Computed values

| formula | space group | system | experimental value | theory | remark | result |
|---|---|---|---|---|---|---|
| AlBN2 | No. 160 | neutral aluminum vacancy (V_Al) (site 2 of 2), 32-atom simulation cell | - | DFT (PBEsol) | - | calculated max. energy gap near EF 2.479 eV; calculated HOMO-LUMO energy gap ΔEHL 0.000 eV |
| anticotunnite sodium sulfide | - | - | - | DFT (PBEsol) | - | calculated max. energy gap near EF 2.162 eV; calculated HOMO-LUMO energy gap ΔEHL 2.162 eV |
| β-Ga2O3 | C2/m | Sn substituting for Ga (4-fold site), 12.5% Sn | undoped Ga2O3 (β, C2/m): band gap = 4.6 eV | hybrid DFT (HSE06) | doubtful: the moment doesn't fit the electron count, so bands are partly filled on this k-mesh | calculated max. energy gap near EF 2.365 eV; calculated HOMO-LUMO energy gap ΔEHL 0.000 eV; total spin magnetic moment of the cell 0.750 μB; highest spin moment of any atom 0.230 μB |
| Cd3SSe2 | No. 8 | bromine at the selenium position (Br_Se) (site 2 of 4), 12.5% Br substitution | - | DFT (r2SCAN) | - | calculated max. energy gap near EF 1.170 eV; calculated HOMO-LUMO energy gap ΔEHL 0.000 eV |
| Li2TiF6 | P42/mnm | neutral F vacancy (site 2 of 2), 36-atom cell | - | DFT (PBE) | - | calculated max. energy gap near EF 4.569 eV; calculated HOMO-LUMO energy gap ΔEHL 0.000 eV |
| ScInGa2O6 | No. 146 | neutral native scandium interstitial (Sc_i), 40-atom simulation cell | - | DFT (PBEsol) | - | calculated max. energy gap near EF 2.384 eV; calculated HOMO-LUMO energy gap ΔEHL 0.000 eV |
| Cs2NaInF6 | Fm-3m | Li substituting for Na, 1 in 4 | - | DFT (PBE) | - | calculated max. energy gap near EF 5.269 eV; calculated HOMO-LUMO energy gap ΔEHL 5.269 eV |
| BiSb3Se4Te2 | - | 2D sheet | - | hybrid DFT (HSE06) | - | calculated max. energy gap near EF 1.305 eV; calculated HOMO-LUMO energy gap ΔEHL 1.305 eV |
| ZnIn2GeO6 | No. 148 | silicon at the germanium position (Si_Ge), 1 of 4 replaced | - | DFT (PBE) | - | calculated max. energy gap near EF 1.212 eV; calculated HOMO-LUMO energy gap ΔEHL 1.212 eV |
| KCaCO3F | No. 187 | neutral oxygen vacancy (V_O), 28-atom simulation cell | - | HSEsol | - | calculated max. energy gap near EF 4.493 eV; calculated HOMO-LUMO energy gap ΔEHL 4.493 eV |
| In2GaAlN4 | No. 82 | neutral aluminum antisite on the gallium site (Al_Ga), 32-atom simulation cell | - | DFT (r2SCAN) | - | calculated max. energy gap near EF 1.427 eV; calculated HOMO-LUMO energy gap ΔEHL 1.427 eV |
| HfSi3O8 | C2 | neutral O vacancy (site 2 of 4), 24-atom cell | - | DFT (PBE) | - | calculated max. energy gap near EF 4.994 eV; calculated HOMO-LUMO energy gap ΔEHL 4.994 eV |
| Al2TaNbN4O2 | No. 1 | silicon at the nitrogen position (Si_N) (site 3 of 4), 1 of 12 replaced | - | HSE06@PBE | - | calculated max. energy gap near EF 1.498 eV; calculated HOMO-LUMO energy gap ΔEHL 1.498 eV; total spin magnetic moment of the cell 1 μB; highest spin moment of any atom 0.178 μB |
| ordered Zr0.75Hf0.25Se2 | - | chlorine at the selenium position (Cl_Se) (site 2 of 6) in a sheet, 1 of 24 replaced | - | DFT (r2SCAN) | - | calculated max. energy gap near EF 1.337 eV; calculated HOMO-LUMO energy gap ΔEHL 0.000 eV |
| ordered W0.5Mo0.5S2 | No. 187 | indium at the molybdenum position (In_Mo), (0001)-oriented, in-plane biaxial strain of +3%, 1 of 4 sites doped | undoped W0.5Mo0.5S2 (alloy, P63/mmc): band gap = 1.4 eV (photoluminescence at ambient conditions) | GFN1-xTB (tight binding) | - | calculated max. energy gap near EF 0.789 eV; calculated HOMO-LUMO energy gap ΔEHL 0.000 eV |
| ordered MoS1.5Te0.5 | No. 156 | - | - | PBE+D3(BJ) | - | calculated max. energy gap near EF 0.295 eV; calculated HOMO-LUMO energy gap ΔEHL 0.295 eV |
| BSbO4 | No. 82 | neutral antimony vacancy (V_Sb), 24-atom simulation cell | - | hybrid DFT (HSE06) | doubtful | calculated max. energy gap near EF 1.373 eV |
| HfSiC2 | No. 156 | - | - | hybrid DFT (HSE06) | - | calculated max. energy gap near EF 1.344 eV; calculated HOMO-LUMO energy gap ΔEHL 1.344 eV |
| GeSiO4 | Cmmm | - | - | HSE06+D3(BJ) | - | calculated max. energy gap near EF 4.945 eV; calculated HOMO-LUMO energy gap ΔEHL 4.945 eV |
| H2Cd2O2BrCl | No. 156 | selenium at the bromine position (Se_Br), 1 of 4 replaced | - | DFT (r2SCAN) | - | calculated max. energy gap near EF 1.455 eV; calculated HOMO-LUMO energy gap ΔEHL 0.000 eV |
| ordered GaP0.2As0.8 | No. 8 | neutral arsenic vacancy (V_As) (site 1 of 4), 30-atom simulation cell | undoped GaP0.2As0.8 (alloy, F-43m): band gap = 1.62 eV (300 K) | DFT (r2SCAN) | - | calculated max. energy gap near EF 0.495 eV; calculated HOMO-LUMO energy gap ΔEHL 0.000 eV |
| Mo2SBr2 | No. 63 | neutral sulfur vacancy (V_S) (4-fold site), 30-atom simulation cell | Mo2SBr2 (Cmcm): band gap = 1.64 eV (single crystal, 298 K, cleaved surface, p-type, scanning tunneling spectroscopy) | r2SCAN+D3(BJ) | - | calculated max. energy gap near EF 1.328 eV; calculated HOMO-LUMO energy gap ΔEHL 1.328 eV |
| ordered In0.5Ga0.5N | No. 115 | - | In0.5Ga0.5N (alloy, wurtzite, P63mc): band gap = 1.75 eV (film, 295 K, optical absorption) | PBE+D3(BJ) | - | calculated max. energy gap near EF 0.221 eV; calculated HOMO-LUMO energy gap ΔEHL 0.221 eV |
| Zn3Al2S6 | No. 146 | - | - | PBE0@PBE | - | calculated max. energy gap near EF 4.466 eV; calculated HOMO-LUMO energy gap ΔEHL 4.466 eV |